First-principles data

orthorhombic AsN$_3$Nb$_2$Ta$_2$ (Pmm2) was studied in r2SCAN, where its lattice parameter a equals 2.984 Å, its lattice parameter b equals 3.032 Å, its c-axis length equals 10.97 Å, its mass density equals 11.12 g/cc, its average nearest-neighbor distance ⟨d$_{NN}$⟩ equals 2.300 Å and its minimum first-shell distance around N equals 2.268 Å.
trigonal GaGeSbSe (P3m1) was studied in r2SCAN+D3(BJ), where its lattice parameter a equals 3.955 Å, its c-axis length equals 8.047 Å, its mass density equals 5.226 g/cc, its average nearest-neighbor distance ⟨d$_{NN}$⟩ equals 2.488 Å and its mean nearest-neighbour (NN) distance of selenium for a coordination number of 3 equals 2.510 Å.
orthorhombic CsInNbTe$_4$Tl (I222) was studied in r2SCAN, where its lattice parameter a equals 8.250 Å, its lattice parameter b equals 8.405 Å, its c-axis length equals 9.238 Å, its mass density equals 5.472 g/cc and its average nearest-neighbor distance ⟨d$_{NN}$⟩ equals 2.962 Å.
triclinic Ba$_2$SeSr$_2$Te$_7$Ti$_2$ (P1) (at 4 GPa) was studied in PBEsol, where its lattice parameter a equals 6.951 Å, its lattice parameter b equals 6.711 Å, its c-axis length equals 9.664 Å, its mass density equals 5.968 g/cc, its average nearest-neighbor distance ⟨d$_{NN}$⟩ equals 2.716 Å and its minimum first-shell distance around Te equals 2.528 Å.
Within r2SCAN, hexagonal GeHf$_2$N (P6$_3$/mmc) is found to have a lattice parameter a of 3.241 Å, a c-axis length of 13.35 Å, a mass density of 12.13 g/cc and an average nearest-neighbor distance ⟨d$_{NN}$⟩ of 2.388 Å.
Within r2SCAN, monoclinic B$_3$InN$_4$ (Cm) is found to have a lattice parameter a of 9.477 Å, a lattice parameter b of 2.654 Å, a c-axis length of 5.710 Å, a mass density of 4.858 g/cc, an average nearest-neighbor distance ⟨d$_{NN}$⟩ of 1.567 Å and a conventional-cell β of 104.6 deg.
AlB2N3 (P3m1) (-0.5% uniaxial strain along [11-20]) was studied in r2SCAN, where its lattice parameter a equals 2.752 Å, its c-axis length equals 6.766 Å, its mass density equals 3.403 g/cc, its average nearest-neighbor distance ⟨d$_{NN}$⟩ equals 1.591 Å, its minimum first-shell distance around N equals 1.522 Å and its ⟨ε$_⊥$⟩ equals 0.094 %.
tetragonal Ag$_4$Pd$_4$Pt (I4/mmm) was studied in r2SCAN, where its lattice parameter a equals 8.544 Å, its c-axis length equals 3.913 Å, its mass density equals 12.23 g/cc, its average nearest-neighbor distance ⟨d$_{NN}$⟩ equals 2.795 Å, its minimum first-shell distance around Ag equals 2.796 Å and its maximum first-shell bond length around silver equals 2.897 Å.
orthorhombic BaBeCaSb$_2$ (Cmc2$_1$) (at 0.5 GPa) was studied in r2SCAN, where its lattice parameter a equals 4.544 Å, its lattice parameter b equals 17.92 Å, its c-axis length equals 7.314 Å, its mass density equals 4.795 g/cc, its average nearest-neighbor distance ⟨d$_{NN}$⟩ equals 2.905 Å and its minimum first-shell distance around Be equals 2.655 Å.
Within r2SCAN+D3(BJ), triclinic S$_3$SeSi$_2$ (P1) is found to have a lattice parameter a of 5.580 Å, a lattice parameter b of 5.590 Å, a c-axis length of 6.263 Å, a mass density of 2.528 g/cc, an average nearest-neighbor distance ⟨d$_{NN}$⟩ of 2.156 Å and a mean nearest-neighbour (NN) distance of silicon for a coordination number of 4 of 2.168 Å.
Within r2SCAN, monoclinic CsH$_2$N (P2$_1$/m) is found to have a lattice parameter a of 5.133 Å, a lattice parameter b of 4.226 Å, a c-axis length of 6.717 Å, a mass density of 3.453 g/cc, an average nearest-neighbor distance ⟨d$_{NN}$⟩ of 1.538 Å and a conventional-cell β of 100.5 deg. As measured, CsH2N (tetragonal, P4/nmm) has a density of 3.6 g/cm³.
hexagonal AlHfPd$_2$ (P6$_3$/mmc) was studied in r2SCAN, where its lattice parameter a equals 4.265 Å, its c-axis length equals 8.539 Å, its mass density equals 10.32 g/cc and its average nearest-neighbor distance ⟨d$_{NN}$⟩ equals 2.636 Å.
Within r2SCAN, monoclinic AcRb$_2$Te$_4$Y (P2/m) is found to have a lattice parameter a of 8.160 Å, a lattice parameter b of 4.701 Å, a c-axis length of 8.944 Å, a mass density of 5.064 g/cc, an average nearest-neighbor distance ⟨d$_{NN}$⟩ of 3.307 Å and a conventional-cell β of 107.6 deg.
rock-salt calcium monoselenide (Fm$\bar{3}$m) was studied in PBEsol, where its lattice parameter a equals 5.869 Å, its mass density equals 3.912 g/cc, its average nearest-neighbor distance ⟨d$_{NN}$⟩ equals 2.934 Å and its mean nearest-neighbour (NN) distance of calcium for a coordination number of 6 equals 2.934 Å. Measurements on CaSe (Fm-3m) find a = 5.91 Å (host lattice for dilute Eu2+ doping) and a density of 3.77 g/cm³ (B1).
rhombohedral CdHg$_4$SeTe$_4$ (R3m) (+3% biaxial strain in the (11-20) plane) was studied in r2SCAN, where its lattice parameter a equals 4.672 Å, its c-axis length equals 57.77 Å, its mass density equals 7.065 g/cc, its average nearest-neighbor distance ⟨d$_{NN}$⟩ equals 2.815 Å, its minimum first-shell distance around Hg equals 2.766 Å and its maximum first-shell bond length around mercury equals 2.892 Å.
Within PBEsol, B2 YZn (at 0.5 GPa) is found to have a lattice parameter a of 3.511 Å, a mass density of 5.920 g/cc, an average nearest-neighbor distance ⟨d$_{NN}$⟩ of 3.041 Å, a minimum first-shell distance around Zn of 3.041 Å, a maximum first-shell bond length around zinc of 3.041 Å and a volume change of -0.757 %. When YZn (Pm-3m) at ambient pressure is measured, a = 3.56 Å (diffraction).